| formula | symmetry | system | functional | remark | result | measured |
|---|---|---|---|---|---|---|
| Nb2Ru6B | Fm-3m | - | DFT-r2SCAN | - | E_f -0.32 eV/atom | - |
| ordered LiIn0.5Al0.5Se2 | I-4, #82 | - | r2SCAN's bands fitted to HSE06's (with spin-orbit coupling) | - | HSE06 band gap of the underlying bands, including spin–orbit coupling 3.12 eV | - |
| TiSnTe4 | Cmc21 | (010) surface | r2SCAN+rVV10 | - | ionisation energy 4.60 eV | - |
| AlSiS | R-3m, #166 | - | r2SCAN+D4 | - | mean atomic volume 21.4 Å3/atom | - |
| Sc4V2O9 | P-3c1, #165 | temperature: 300, grain: 50 | Boltzmann equation in PET-OMat, on a structure that the potential relaxed and DFT didn't | without scattering by spins | mean phonon thermal conductivity κph at 300 K from the Peierls-Boltzmann equation with a learned interatomic potential 7.87 W m⁻¹ K⁻¹; maximum directional lattice thermal conductivity κ_lat at T = 300 K (BTE with MLIP force constants) 8.12 W m⁻¹ K⁻¹; lowest directional lattice thermal conductivity at 300 K from the Boltzmann transport equation with a machine-learning interatomic potential 7.74 W m⁻¹ K⁻¹; highest-to-lowest directional ratio of lattice thermal conductivity κl at 300 K obtained by solving the BTE with a machine learning potential (MLP) 1.05; mean phonon thermal conductivity κph at 300 K for isotopically pure material (Boltzmann transport, machine-learned force field) 8.04 W m⁻¹ K⁻¹; κph(300 K) along a from Boltzmann transport with a machine-learned force field 7.74 W m⁻¹ K⁻¹ | - |
| MnPt7 | Fm-3m, #225 | - | DFT-r2SCAN | - | proportion of the positive part of the thermal expansion coefficient α at 300 K cancelled by phonons with Grüneisen parameter γ < 0, from the r2SCAN functional 0.00 %; orientationally averaged coefficient of linear thermal expansion αL at 300 K from fully quasiharmonic r²SCAN calculations 10.3 ×10⁻⁶ K⁻¹; r2SCAN mismatch in average coefficient of linear thermal expansion at 300 K against a target of 21 × 10⁻⁶/K 11.4 ×10⁻⁶ K⁻¹ | - |
| W-phase YMgZn2 (2 1 1) | - | - | DFT-r2SCAN | - | E_surf 1.29 J/m^2 | - |
| Mn3PdS6 | R-3, #148 | - | DFT-HSE06 | - | calculated E_gap 0.00 eV | - |
| Fe2O(SO4)2 | C2/m, #12 | gap: HSE06, wavelength: 276, period: 110, width: 33, height: 167 | Meep, on r2SCAN+U with the gap of HSE06 | - | 276 nm extinction ratio as a wire-grid polarizer 12.1 dB; transmission of the wire grid at 276 nm 62 % | - |
| BaZn2Sb2 | Pnma, #62 | - | DFT-PBEsol | - | net magnetization 0.00 μ_B/atom | - |
| Ba5Rh6O18 | Im-3, #204 | - | r2SCAN, from the optical spectrum | - | free-carrier plasma frequency ωp 0.51 eV | - |
| Zr4NbC5 | R-3m | start: r²SCAN | G0W0@r2SCAN | - | G0W0 quasiparticle lifetime of electrons 2 eV above the Fermi level 9.5 fs; electron inelastic mean free path λ at 2 eV in the G0W0 approximation 4.8 nm; G0W0 hole lifetime at 2 eV 13.8 fs; hole λ_inel (2 eV, G₀W₀) 5.6 nm; electron inelastic mean free path λ at 5 eV in the G0W0 approximation 1.2 nm | - |
| Sc5WRu6 | Cmmm, #65 | - | DFT-r2SCAN | - | net magnetization 0.00 μ_B/atom | - |
| Cs3SnTe3 | C2/c, #15 | - | r2SCAN+rVV10 | - | mean atomic volume 45.7 Å3/atom | volume = 45.48 Å³/atom (223 K, diffraction) |
| Ni4Ta2O9 | P-3c1 | - | Boltzmann equation in r2SCAN+U | without scattering by spins | lattice thermal conductivity anisotropy κ_max/κ_min at 600 K (r2SCAN+U, BTE) 1.04; lattice thermal conductivity along the least conductive direction at 600 K (BTE, r2SCAN+U) 3.87 W m⁻¹ K⁻¹; isotropically averaged lattice contribution to the thermal conductivity at 600 K (DFT+U, r2SCAN functional) 3.98 W m⁻¹ K⁻¹ | - |
| CaPtF6 | R-3, #148 | - | r2SCAN+rVV10 | - | bulk elastic modulus 31 GPa | - |
| HoRh2P2 | P4/nmm | - | DFT-r2SCAN | - | bulk elastic modulus 179 GPa | - |
| FeSi-type RuSi (1 1 1) | P213, #198 | - | DFT-r2SCAN | may be polar | E_surf 2.47 J/m^2 | - |
| ordered In0.5Ga0.5AlO3 | C2/c, #15 | - | Boltzmann equation in r2SCAN | - | wave-like tunneling fraction of the lattice thermal conductivity at 300 K from the Boltzmann transport equation with r2SCAN 8.21 %; κph anisotropy ratio (max/min, 300 K, r2SCAN-BTE) 1.43; smallest principal value of the lattice thermal conductivity tensor at 300 K calculated with the r²SCAN functional 5.38 W m⁻¹ K⁻¹; mean relative spectral width of the phonon modes at 300 K from Boltzmann transport theory at the r²SCAN level 2.38 %; Tr(κL)/3 at 300 K from DFT (r2SCAN) and the Boltzmann transport equation 6.30 W m⁻¹ K⁻¹ | - |
| Ti2PbC MAX phase | - | - | Eliashberg theory (on r2SCAN's linear response, with PBEsol's spin-orbit correction) | - | r2SCAN λ⟨ω²⟩ with spin-orbit correction where applied 482 meV²; logarithmic average phonon frequency ω_log in r2SCAN, including any spin-orbit correction 25.5 meV | - |
| L10 MnPd | P4/mmm | - | DFT-r2SCAN | - | proportion of the positive part of the thermal expansion coefficient α at 300 K cancelled by phonons with Grüneisen parameter γ < 0, from the r2SCAN functional 0.00 %; orientationally averaged coefficient of linear thermal expansion αL at 300 K from fully quasiharmonic r²SCAN calculations 13.7 ×10⁻⁶ K⁻¹ | - |
| Ba2Pt | R-3m, #166 | - | DFT-r2SCAN | - | phonon-limited resistivity at 300 K along the most conductive direction (r2SCAN) 20.99 μΩ·cm; resistivity anisotropy ρ_max/ρ_min (r2SCAN) 1.14; phonon-limited resistivity at 77 K from the Ziman formula (r2SCAN) 5.05 μΩ·cm; phonon-limited temperature coefficient of resistivity α (r2SCAN, 300 K) 0.339 % per K; Drude momentum relaxation time at T = 300 K calculated with r²SCAN 33.1 fs; plasma energy ħω_p (r2SCAN) 2.60 eV | - |
| SrLa2O4 (0 0 1) | Pnma, #62 | - | DFT-r2SCAN | - | ionisation energy 5.32 eV | - |
| ordered CuGa0.5Al0.5Te2 | I-4, #82 | temperature: 900, bands: hse06, carriers: electrons, doping: 19 | r2SCAN's bands fitted to HSE06's (with spin-orbit coupling) | - | HSE06 band gap of the underlying bands, including spin–orbit coupling 1.37 eV | - |
| perovskite SrCeO3 | - | - | r2SCAN, of the electrons alone, at long wavelengths | - | birefringence δ 0.021; refractive index n 2.181 | - |
| Cu2TiSe3 | C2/m | - | Boltzmann equation in r2SCAN+rVV10 | - | wave-like tunneling fraction of the lattice thermal conductivity at 300 K from the Boltzmann transport equation with r2SCAN 6.12 %; κph anisotropy ratio (max/min, 300 K, r2SCAN-BTE) 1.79; 300 K lattice thermal conductivity (LTC) in the lowest-κ direction from r2SCAN Boltzmann transport calculations 1.82 W m⁻¹ K⁻¹; mean relative spectral width of the phonon modes at 300 K from Boltzmann transport theory at the r²SCAN level 3.30 %; Tr(κL)/3 at 300 K from DFT (r2SCAN) and the Boltzmann transport equation 2.60 W m⁻¹ K⁻¹ | - |
| Ba3V2O8 | R-3m | (01-18) surface | DFT-r2SCAN | - | E_surf 0.66 J/m^2 | - |
| Ti3C2P (10-10) | P63/mmc, #194 | - | DFT-r2SCAN | - | E_surf 1.92 J/m^2 | - |
| Rb2Tl12Te7 | P-6, #174 | - | DFT-HSE06 | - | mean atomic volume 39.2 Å3/atom | - |
| Li2ZrTeO6 | R3 | - | DFT-r2SCAN | - | static relative permittivity 19.7 | - |
| Na6Tl3In | P21/m, #11 | - | DFT-r2SCAN | - | shear modulus 8 GPa; elastic modulus (E) 21 GPa | - |
| NaMgAu | Pnma | - | DFT-r2SCAN | - | current spin polarisation (positive for majority spin) 0.00 %; minimum plasma frequency over all directions 4.99 eV; highest Drude plasma frequency along any direction 5.12 eV; resistivity–mean free path product 16.7 10⁻¹⁶ Ω m²; best-axis ρλ product 15.4 10⁻¹⁶ Ω m²; ρλ along the worst axis 17.7 10⁻¹⁶ Ω m² | - |